compound; space group; case; method; remark; result; lab value
NiAs-type SnCu; -; (10-10)-oriented surface, 10.6 Å thick film; PBE+D3(BJ); -; D(E) averaged from about 0.2 eV below to about 0.2 eV above E_F 0.459 states/eV per atom; -
Pd; Fm-3m; -; r²SCAN+SOC; -; "D(E) averaged from about 0.2 eV below to about 0.2 eV above E_F 1.955 states/eV per atom; Fermi-surface average of v_F 2.955 10⁵ m/s"; -
Pt; Fm-3m; (001) surface, 9.9 Å film; DFT-LDA; -; D(E) averaged from about 0.2 eV below to about 0.2 eV above E_F 1.876 states/eV per atom; -
Ba2IrO4; I4/mmm; (001) surface, 6.5 Å film; r²SCAN; -; D(E) averaged from about 0.2 eV below to about 0.2 eV above E_F 0.470 states/eV per atom; -
Ba1 P2 Ru2; I4/mmm; (1 0 1)-oriented surface, 7.6 Å thick film; GGA-PBE; -; D(E) averaged from about 0.2 eV below to about 0.2 eV above E_F 0.766 states/eV per atom; -
Ag1 Al1 Cu1 Ni1; P4mm; -; GGA-PBEsol; -; "D(E) averaged from about 0.2 eV below to about 0.2 eV above E_F 0.386 states/eV per atom; Fermi-surface average of v_F 6.977 10⁵ m/s"; -
As1 Li1 Mn1; P4/nmm; -; GGA-PBEsol; not the ground state; "D(E) averaged from about 0.2 eV below to about 0.2 eV above E_F 0.603 states/eV per atom; near-E_F spin polarization -27.17 %; maximum spin magnetic moment on a single atom 1.671 μB"; As1 Li1 Mn1 (tetragonal, antiferromagnetic, P4/nmm): ordered moment 3.72 μB (for Mn, 1.6 K, neutron powder diffraction)
Al1 Co2 Rh1; Pmmm; (1 1 0)-oriented surface, 6.3 Å thick film; GGA-PBEsol; -; "D(E) averaged from about 0.2 eV below to about 0.2 eV above E_F 1.239 states/eV per atom; near-E_F spin polarization -47.08 %; maximum spin magnetic moment on a single atom 1.451 μB"; -